Formula & Space group & Case & Theory & Result & experiment \\
\hline
nitratine (NaNO3) & R-3c & -0.5% uniaxial strain along [11-20] & PET-MAD-S 1.6 (machine-learned potential) & volume 12.2 Å³/atom & unstrained NaNO3 (R-3c): volume 12.50 Å³/atom (diffraction) \\
C15 HfV2 & Fd-3m & - & DFT (PBEsol) & lattice constant a 7.236 Å; density 9.830 g/cm³; mean distance to the nearest neighbour 2.706 Å & a = 7.386 Å (cubic), density 9.3 g/cm³ (Laves C15) \\
Cd1 S2 Zn1 & P-4m2 & - & PET-MAD-S 1.6 (machine-learned potential) & shear modulus (Hill average) 22.69 GPa; Young's modulus (Hill average) 61.15 GPa; elastic constant C11 103.2 GPa; elastic constant C12 36.27 GPa; elastic constant C13 58.93 GPa; elastic constant C33 88.20 GPa & - \\
Hf1 O4 Zr1 & Pc & - & optB88-vdW & electron effective mass 1.43 m_e & - \\